First-principles data

| Formula | Symmetry | System | Theory | Remark | Computed energy band gap [eV] | expt. |
|---|---|---|---|---|---|---|
| Mg4AgGa5 | P4/mmm | - | vdW-DF2 | - | 0.00 | - |
| BMg<sub>3</sub>N<sub>3</sub>(110) surface | #123 | t<sub>film</sub> = 8.7 Å | optB88-vdW | - | 0.53 | - |
| AlMo | #129 | - | HISS | - | 0.00 | - |
| Ni3AgSn2Sb | Cm | (010) surface, 10.3 Å film | HSE06 | - | 0.00 | - |
| K2SrCd2O4 | C2/m | (010) surface, 3.7 Å film | HISS | - | 3.18 | - |
| CuScY(110) surface | #107 | t<sub>film</sub> = 11.7 Å | r2SCAN+D3(BJ)-ATM | - | 0.00 | - |
| Au<sub>3</sub>Pd<sub>2</sub>Sn<sub>2</sub>(100) surface | #12 | t<sub>film</sub> = 4.6 Å | LDA | - | 0.00 | - |
| INaO<sub>3</sub>(100) surface | #62 | t<sub>film</sub> = 12.8 Å | r2SCAN | - | 3.96 | - |
| InS<sub>2</sub>Se<sub>2</sub>Ta<sub>2</sub>(100) surface | #44 | t<sub>film</sub> = 5.1 Å | HSE06 | - | 0.00 | - |
| Hf<sub>3</sub>N(11-20) surface | #167 | t<sub>film</sub> = 11.0 Å | HSE06 | - | 0.00 | - |
| GaGeMn | #139 | - | HSE12s | - | 0.00 | - |
| corundum-type V2O3 | R-3c | - | BEEF-vdW | - | 0.00 | V2O3 (monoclinic, C2/c): optical gap 0.66 eV (low-temperature insulating phase) |
| VMoSi | - | (10-10) film, about 12 Å thick (on the ordered crystal's own axes) | HSE12 | - | 0.00 | - |
| MgIrP | Pnma | (100) surface, 6.4 Å film | MGGAC | - | 0.00 | - |
| I<sub>2</sub>In | - | (001) thin film, ~11 Å thick, outermost I replaced by Cl | HSE12 | - | 3.06 | - |
| Y4AgZn | P4/mmm | (110) surface, 12.5 Å film | vdW-DF3-opt2 | - | 0.00 | - |
| Y2MnGa3 | P63/mmc | (10-10) surface, 9.5 Å film | r2SCAN | - | 0.00 | - |
| CoNbGe2 | P4/nmm | (100) surface, 12.9 Å film | r2SCAN+rVV10 | - | 0.00 | - |
| MnSnSb2O8 | Cmmm | (010) surface, 10.2 Å film | PBEsol | not the ground state | 0.00 | - |
| quaternary Heusler CoFeSnTi | - | - | PBEsol | - | 0.00 | - |
| Bi<sub>4</sub>CoNi<sub>3</sub>Zr<sub>4</sub> | #215 | - | HSE06 | - | 0.00 | - |
| O<sub>6</sub>Si<sub>2</sub>Ti | #9 | - | HSE06 | - | 6.18 | - |
| CaMgPSbSr | #36 | - | HSE12s | - | 1.43 | - |
| CoTe<sub>2</sub>(100) surface | #12 | t<sub>film</sub> = 9.6 Å | PBEsol+DMFT | - | 0.00 | bulk CoTe2 (Pnnm): band gap 0 eV (a metal, no gap) |
| Cu<sub>3</sub>Ge<sub>2</sub>La | #194 | - | PBEsol | - | 0.00 | - |
| ordered Sn<sub>0.5</sub>Ge<sub>0.5</sub>Se<sub>2</sub> | #112 | - | r2SCAN | - | 0.92 | - |
| ordered ZnSn<sub>0.75</sub>Si<sub>0.25</sub>P<sub>2</sub> | #5 | - | HSE06 | - | 1.93 | - |
| vacancy-ordered double perovskite Cl<sub>6</sub>Cs<sub>2</sub>Zr | - | - | mTASK | - | 5.22 | Cl6Cs2Zr (Fm-3m): optical gap 4.77 eV (nanostructure, UV-visible absorption onset) |
| Br<sub>3</sub>CsIn(010) surface | #2 | t<sub>film</sub> = 7.5 Å | HSE06 | - | 3.80 | - |
| Au<sub>3</sub>Mg<sub>2</sub>SnSr<sub>3</sub>(010) surface | #38 | t<sub>film</sub> = 20.2 Å | HSE06 | - | 0.00 | - |
| Al<sub>5</sub>Ni<sub>2</sub>Pt<sub>2</sub>Rh(110) surface | #123 | t<sub>film</sub> = 4.2 Å | HSEsol+SOC | - | 0.00 | - |
| CrNi5 | P4/mmm | (101) surface, 9.5 Å film | HSE12 | - | 0.00 | - |